| Formula | Space group | Case | measured | Theory | Calculated lowest direct bandgap [eV] |
|---|---|---|---|---|---|
| LaYO3 | P3m1 | (11-20) surface, 7.6 Å film | - | LAK | 3.490 |
| ordered Hf0.5Ti0.5O2 | P21/m, No. 11 | (010) facet, 3.8 Å film | - | r2SCAN meta-GGA | 4.624 |
| Cu4TiS4 | I-42m | (001) surface, 16.0 Å film | - | DFT (PBE) | 1.461 |
| CaF2 | Fm-3m | (111) surface, 6.3 Å film | bulk CaF2 (fluorite, Fm-3m): smallest direct gap 11.7 eV (single crystal, Γ15-Γ1 interband transition, above exciton peak, reflection spectra) | DFT (PBE) | 6.718 |
| monoclinic KO3Cl | P21/m | (010) surface, 11.2 Å film | bulk KO3Cl (P21/m): band gap 8.0 eV (reflection and photoemission yield spectra) | PBE0@PBE | 7.781 |
| ordered In0.25Ga0.25Al0.5P | Cm, No. 8 | (010) facet, 9.8 Å film | - | HSE06@PBE | 2.023 |
| scheelite HfGeO4 | - | (001) facet, 5.3 Å film | - | r2SCAN meta-GGA | 4.061 |
| ordered CsO3Br0.5Cl0.5 | Cm, No. 8 | (010) facet, 9.6 Å film | - | HSE06@PBE | 5.790 |
| Cs2GeCl6 | Fm-3m, No. 225 | (111) facet, 11.8 Å film | - | DFT (PBEsol) | 2.293 |
| A-type Lu2O3 | P-3m1 | - | Lu2O3 (cubic, Ia-3): band gap 5.8 eV | r2SCAN meta-GGA | 4.583 |
| ordered PbS0.75Se0.25 | R-3m, No. 166 | (11-20) facet, 10.7 Å film | - | r2SCAN meta-GGA | 0.426 |
| HfSiC2 | P63mc | (11-20) surface, 6.6 Å film | - | DFT (PBEsol) | 1.123 |